In the lab, MgAg (Pm-3m) at ambient pressure shows a volume of 16.85 Å³/atom (diffraction). Within EAM (force field), β′-MgAg (P = 10 GPa) is found to have a volume of 17.7 Å³/atom.

Measurements on SrZn5 (Pnma) find a volume of 19.59 Å³/atom (diffraction). SrZn5 [P6/mmm] was studied in PET-MAD-S 1.6 (machine-learned potential), where its volume equals 18.2 Å³/atom.

In the lab, AgAlO2 (P63/mmc) at ambient pressure shows a volume of 11.09 Å³/atom (diffraction). Within DFT-PBEsol, AgAlO2 [P63/mmc] (at 8 GPa) is found to have a volume of 10.5 Å³/atom.

Experimentally, In1 Na1 Se2 (R-3m) has a volume of 23.79 Å³/atom (diffraction). In1 Na1 Se2 [No. 166] was studied in PBE+rVV10L, where its volume equals 24.4 Å³/atom.

Measurements on Rb (Im-3m) at ambient pressure find a volume of 88.37 Å³/atom (77 K, diffraction). Within SevenNet-0 (machine-learned potential), bcc Rb (P = 4.5 GPa) is found to have a volume of 52.5 Å³/atom.

In the lab, InAs (F-43m) at ambient pressure shows a volume of 27.79 Å³/atom (diffraction). zinc-blende InAs [F-43m] (at 1.5 GPa) was studied in GFN1-xTB (tight binding), where its volume equals 27.4 Å³/atom.

In the lab, LiCl (Fm-3m) shows a volume of 17.00 Å³/atom (diffraction). rock-salt LiCl [Fm-3m] was studied in PBE+D3(BJ), where its volume equals 16.1 Å³/atom.

Within DFT-PBEsol, As1 Ga4 P3 [No. 115] is found to have a volume of 20.7 Å³/atom.

Within DFT (LDA), Hf1 Mo1 Si1 [No. 156] is found to have a volume of 16.9 Å³/atom.

In the lab, unstrained PbTe (Fm-3m) shows a volume of 33.36 Å³/atom (120 K, diffraction). Within PET-OMat-S (machine-learned potential), B1 PbTe (+0.5% isotropic strain within the (001) plane) is found to have a volume of 35.8 Å³/atom.

Al1 N4 Sc3 [No. 221] was studied in DFT-PBEsol, where its volume equals 10.6 Å³/atom.

Within DFT-r2SCAN, Al3 Co1 Cu1 [No. 156] is found to have a volume of 13.9 Å³/atom.

In experiments on SiC (F-43m), the volume is 10.35 Å³/atom (diffraction). 3C-SiC [No. 216] was studied in CHGNet 0.3.0 (machine-learned potential), where its volume equals 10.5 Å³/atom.

Mg1 O2 Zn1 [No. 141] was studied in SevenNet-0 (machine-learned potential), where its volume equals 9.9 Å³/atom.

Within PBEsol+D3, Cd1 Mg1 S2 [No. 115] (+2% isotropic strain within the (001) plane) is found to have a volume of 23.1 Å³/atom.

Ge1 Si3 [No. 42] was studied in DFT-r2SCAN, where its volume equals 21.8 Å³/atom.